crystal	symmetry	system	theory	remark	result	measured
MgCa2O3	P-3m1, no. 164	-	WC	-	volume 12.1 Å³ per atom	-
Au3Sr2Ge	R-3m, no. 166	-1.5% (0001) biaxial strain	MACE-MPA-0 (machine-learned potential)	without LO-TO splitting	highest zone-center phonon frequency 130 cm⁻¹	-
hafnium disulfide	C2/m, no. 12	-	DD-r²SCANH	-	computed band gap 2.04 eV	HfS2 (P-3m1): band gap 1.96 eV
Cd2MgSeSTe	Cm, no. 8	(001) plane strained biaxially by +3%, remaining dimensions unchanged	HSE06	-	computed band gap 1.80 eV	-
iron monosilicide	Pm-3m, no. 221	-	r2SCAN	-	shear modulus (Hill average) 130.7 GPa; Young's modulus (Hill average) 337.2 GPa; elastic constant C11 511.3 GPa; elastic constant C12 146.8 GPa; elastic constant C44 104.3 GPa; Poisson's ratio (Hill average) 0.290	FeSi (P213): shear modulus 116.5 GPa (ultrasonic interferometry with synchrotron X-rays), Young's modulus 310 GPa
VMoSe4	P-6m2, no. 187	-	LDA (VWN)	-	largest spin moment on one atom 0.670 μB	-
CuCa2Sr	P4mm, no. 99	-	LDA	-	formation energy 0.01 eV per atom	-
Ba2TcH7	Cm	-	B1WC	-	volume 13.6 Å³ per atom	-